{"formula": "LuGaCl6", "sg": "C2", "xc": "r²SCAN+D3(BJ)", "formation energy [eV per atom]": -1.95}
{"formula": "CCl3F3Si", "sg": "C2/m", "case": "+1.6% uniaxial strain along [100]", "xc": "HSE06+D3", "lattice constant a [Å]": 12.06, "lattice constant b [Å]": 9.333, "lattice constant c [Å]": 6.316, "density [g/cm³]": 1.905, "mean distance to the nearest neighbour [Å]": 1.669, "shortest distance from Cl to its first shell of neighbours [Å]": 2.008, "experiment": "CCl3F3Si (C2/m): a = 11.644, b = 9.383, c = 6.227 Å (single crystal, single-crystal X-ray diffraction, on the paper's own axes)"}
{"formula": "Ni₅Cu₃In₄ intermetallic", "sg": "P3m1", "xc": "PET-OMat-S (machine-learned potential)", "formation energy [eV per atom]": -0.02}
{"formula": "Co2Ag2CuRh", "sg": "C2/m", "xc": "PET-OMat-S (machine-learned potential)", "remark": "without LO-TO splitting", "highest zone-center phonon [cm⁻¹]": 247}
{"formula": "GaAl7P2As6", "sg": "Pm", "case": "-2% biaxial strain in the (100) plane", "xc": "PET-MAD-S 1.6+D3(BJ) (machine-learned potential)", "volume [Å³ per atom]": 21.4}
{"formula": "body-centered tetragonal NbO₂", "sg": "I4₁/a", "xc": "DFT (r2SCAN)", "bulk modulus [GPa]": 238, "experiment": "bulk modulus 236 GPa (distorted rutile (alpha), single crystal, ultrasonic measurements)"}
{"formula": "MoPd4", "sg": "I4/m", "case": "+3% biaxial strain in the (001) plane, other dimensions held", "xc": "MEAM (force field)", "energy relative to the unstrained cell [meV/atom]": 33.39, "mean in-plane stress, positive in tension [GPa]": 11.04}
{"formula": "MgBe4SSe4", "sg": "R3m", "case": "+1% biaxial strain in the (10-10) plane", "xc": "hybrid DFT (HSE06)", "theoretical smallest direct gap [eV]": 3.737}
{"formula": "copper mercury indium selenide (Cu₂HgIn₂Se₅)", "sg": "Cm", "xc": "DFT-PBEsol", "shear modulus (Hill average) [GPa]": 20.44, "Young's modulus (Hill average) [GPa]": 55.07, "Poisson's ratio (Hill average)": 0.347, "longitudinal speed of sound in a polycrystal [km/s]": 3.716, "transverse speed of sound in a polycrystal [km/s]": 1.796, "elastic Debye temperature [K]": 205.7}
{"formula": "Nb6AlGa", "sg": "Pm-3", "xc": "HSE03", "theoretical band gap [eV]": 0.00}
{"formula": "copper indium tin oxide (CuInSn₂O₆)", "sg": "R3", "case": "under uniaxial strain of -4.5% in the [0001] direction", "xc": "LDA+U", "density of states within about 0.2 eV of the Fermi level [states/eV per atom]": 0.443}
{"formula": "ordered Mg₀.₅Zn₀.₅Se", "sg": "P3m1", "case": "under uniaxial strain of +1.5% in the [0001] direction", "xc": "DFT (r2SCAN)", "mean transverse strain [%]": -0.387}
{"formula": "MnSe₂Te₂Zn₃", "sg": "Cmm2", "xc": "SevenNet-l3i5 (machine-learned potential)", "remark": "not the ground state; without LO-TO splitting", "highest zone-center phonon [cm⁻¹]": 210}
{"formula": "barium cerium cobalt oxide (BaCeCo₂O₆)", "sg": "P4/mmm", "case": "under 6 GPa pressure", "xc": "DFT-PBEsol", "density of states within about 0.2 eV of the Fermi level [states/eV per atom]": 0.771, "spin polarisation near the Fermi level [%]": -62.17, "largest spin moment on one atom [μB]": 0.863}
{"formula": "FeHfLiO₆Sn", "sg": "R3", "case": "fixed LiFeHfTiO₆ cell", "xc": "HSEsol", "largest spin moment on one atom [μB]": 4.225}
{"formula": "TaAu₂Cu intermetallic", "sg": "P4/mmm", "xc": "PET-OMat-S (machine-learned potential)", "volume [Å³ per atom]": 16.3}
{"formula": "HfTiFe3P2", "sg": "R3m", "xc": "hybrid DFT (HSE06)", "theoretical smallest direct gap [eV]": 1.766, "median energy of the optical transitions [eV]": 4.210}
{"formula": "AlAsO₄", "sg": "P1", "xc": "DFT-PBEsol", "remark": "doubtful", "hole mass (harmonic mean over directions) [m_e]": 5.505}
{"formula": "CoFe₃Ni₄ intermetallic", "sg": "P4/mmm", "xc": "PET-OMat-S (machine-learned potential)", "formation energy [eV per atom]": -0.05}
{"formula": "tantalum indium oxide (TaIn₂O₄)", "sg": "Imma", "xc": "DFT-PBEsol", "volume [Å³ per atom]": 15.6}
{"formula": "LaHfSbO6", "sg": "P312", "xc": "BLYP", "volume [Å³ per atom]": 15.5}
{"formula": "calcium lead telluride (CaPbTe₂)", "sg": "P4/mmm", "xc": "PET-MAD-S 1.6 (machine-learned potential)", "formation energy [eV per atom]": -1.21}
{"formula": "Ti₂Nb₃Co₅ intermetallic", "sg": "P4/mmm", "xc": "rVV10", "density of states within about 0.2 eV of the Fermi level [states/eV per atom]": 0.873}
{"formula": "HfNbIr₆ intermetallic", "sg": "Fm-3m", "xc": "MS1", "remark": "doubtful: it includes the strain energy of another functional's geometry", "formation energy [eV per atom]": -0.74}
{"formula": "Nb2CoSb", "sg": "P21/m", "xc": "hybrid DFT (HSE06)", "remark": "doubtful", "volume [Å³ per atom]": 17.7}
{"formula": "Ru₃Co₃Pt₂Ni₂ intermetallic", "sg": "P4mm", "xc": "DFT (r2SCAN)", "theoretical band gap [eV]": 0.00}
{"formula": "palladium telluride (Pd₂Te₃)", "sg": "R-3m", "xc": "PBEsol+DMFT", "largest lasting moment of a d shell in the paramagnet [μB]": 0.025, "largest instantaneous moment of a d shell [μB]": 0.788, "mass enhancement of the quasiparticles": 1.024}
{"formula": "lithium nickel hydride (Li₃NiH₆)", "sg": "C2/m", "xc": "MS1", "remark": "doubtful: it includes the strain energy of another functional's geometry", "formation energy [eV per atom]": -0.26}
{"formula": "FePt₆Pd intermetallic", "sg": "Pmm2", "case": "fixed FeCo₆Pd cell", "xc": "PBEsol+DMFT", "largest lasting moment of a d shell in the paramagnet [μB]": 2.024, "largest instantaneous moment of a d shell [μB]": 2.435}
{"formula": "hafnium telluride (HfTe₂)", "sg": "P6₃mc", "case": "biaxially strained by -0.8% in the (0001) plane", "xc": "rev-vdW-DF2", "volume [Å³ per atom]": 30.1}
{"formula": "Mg₇Tl intermetallic", "sg": "P-6m2", "xc": "DFT-PBEsol", "volume [Å³ per atom]": 22.6}
{"formula": "Mg2Cd3S4Se", "sg": "Imm2", "xc": "DFT (r2SCAN)", "volume [Å³ per atom]": 24.9}